First-principles data

InLa$_2$O$_6$Sc (P2$_1$/c, No. 14) (biaxially strained by -1.2% in the (001) plane) was studied in MACE-MPA-0 (machine-learned potential), where its volume equals 14 Å³/atom. IrCoPtSi6 (P3m1) (at 4.5 GPa) was studied in PBEsol, where its volume equals 14 Å³/atom. Within PET-OMat-S (machine-learned potential), B$_3$GaN$_2$P$_2$ (P3m1, No. 156) is found to have a volume of 10 Å³/atom. When K4PbO4 (P-1) at ambient pressure is measured, the volume is 20.79 Å³/atom (diffraction). K4PbO4 (P-1) (at 1 GPa) was studied in PET-OMAD-S (machine-learned potential), where its volume equals 20 Å³/atom. As$_2$B$_2$GaP (P3m1, No. 156) was studied in r2SCAN, where its volume equals 16 Å³/atom. Ag$_2$CuSn (P2$_1$/m, No. 11) was studied in PBE, where its volume equals 18 Å³/atom. Al$_4$GaInSb$_6$ (P3m1, No. 156) was studied in PBEsol, where its volume equals 30 Å³/atom. Within PET-OMat-S (machine-learned potential), RuCoAl2 (Fm-3m) (-0.8% uniaxial strain along [111]) is found to have a volume of 13 Å³/atom. NaLaHf2O6 (P4/mmm) was studied in WC, where its volume equals 14 Å³/atom. GaNaS$_2$ (P-6m2, No. 187) was studied in r2SCAN+D3(BJ), where its volume equals 24 Å³/atom. Within SevenNet-l3i5 (machine-learned potential), C$_7$Si$_5$ (Cm, No. 8) is found to have a volume of 11 Å³/atom. Ni$_7$Sc$_2$Si$_2$Sm$_2$ (Pbam, No. 55) was studied in PBE, where its volume equals 15 Å³/atom. GaN$_2$Y (P-4m2, No. 115) (-0.75% axial strain in the [001] direction) was studied in PET-OMAD-S (machine-learned potential), where its volume equals 14 Å³/atom. As measured, FeNi (P4/mmm) has a volume of 11.49 Å³/atom (diffraction). Within MACE-MPA-0 (machine-learned potential), FeNi (R-3m, No. 166) is found to have a volume of 11 Å³/atom. HgSSeZn (R3m, No. 160) (biaxially strained by -0.5% in the (0001) plane) was studied in PET-OMAD-S+D3(BJ) (machine-learned potential), where its volume equals 23 Å³/atom. Experiment gives NTi (Fm-3m) a volume of 9.49 Å³/atom (diffraction). Within revPBE, δ-NTi is found to have a volume of 10 Å³/atom. O$_6$Pb$_2$SbTa (Pmm2, No. 25) was studied in vdW-DF-cx, where its volume equals 16 Å³/atom. Within PBEsol, AlGeLa$_3$ (Pm-3m, No. 221) is found to have a volume of 36 Å³/atom. When H2Lu (Fm-3m) is measured, the volume is 10.62 Å³/atom (diffraction). cubic H$_2$Lu was studied in PET-MAD-S 1.6 (machine-learned potential), where its volume equals 10 Å³/atom. In experiments on unstrained Cu2Se4SnZn (I-42m), the volume is 22.93 Å³/atom (diffraction). stannite Cu$_2$Se$_4$SnZn (-3% axial strain in the [001] direction) was studied in PET-OMat-S (machine-learned potential), where its volume equals 24 Å³/atom. AuCl$_2$Na (Amm2, No. 38) (under 3 GPa pressure) was studied in PET-OMat-S (machine-learned potential), where its volume equals 21 Å³/atom. Within r2SCAN, MoS$_9$W$_2$ (Cmmm, No. 65) is found to have a volume of 28 Å³/atom. Within PBE, HfO$_9$Sr$_3$Ti$_2$ (P4/mmm, No. 123) (under 16 GPa pressure) is found to have a volume of 12 Å³/atom. Experimentally, unstrained LiNi2Sn (Fm-3m) has a volume of 13.25 Å³/atom (diffraction). Within PET-OMAD-S (machine-learned potential), LiNi$_2$Sn (Fm-3m, No. 225) (biaxially strained by -1% in the (110) plane) is found to have a volume of 13 Å³/atom.